First-principles data

According to r2SCAN+rVV10, Sc2TiN3 [I4/mmm] has a volume per atom of 10.6 Å³ per atom. At the r2SCAN meta-GGA level, Na3Hg4Tl2 [Cccm] shows a volume per atom of 25.5 Å³ per atom. According to HSE06 hybrid DFT, rhombohedral PbNb2O6 [R3m] has a volume per atom of 13.9 Å³ per atom. As measured, PbNb2O6 (R3m) has a volume of 13.62 Å³/atom (diffraction). At the r2SCAN meta-GGA level, SrFe4As12 [Im-3] shows a volume per atom of 17.1 Å³ per atom. According to r2SCAN meta-GGA, MgIrBr6 [C2] has a volume per atom of 28.7 Å³ per atom. According to HSE06 hybrid DFT, Hg2CdSe3 [Imm2] has a volume per atom of 29.3 Å³ per atom. At the r2SCAN meta-GGA level, YMg9Ag3 [C2/m] shows a volume per atom of 21.1 Å³ per atom. At the HSE06 hybrid DFT level, Cu2ZnSiSe2S2 [C2] shows a volume per atom of 19.8 Å³ per atom. At the r2SCAN meta-GGA level, ZrSnTe [P4/nmm] shows a volume per atom of 24.6 Å³ per atom. According to rev-vdW-DF2, Pr2Th3 [R-3m] has a volume per atom of 32.6 Å³ per atom. According to r2SCAN meta-GGA, Mn3Co4Ge [Im-3m] has a volume per atom of 11.5 Å³ per atom. According to r2SCAN+rVV10, olivine-type Mg2SiSe4 has a volume per atom of 23.1 Å³ per atom.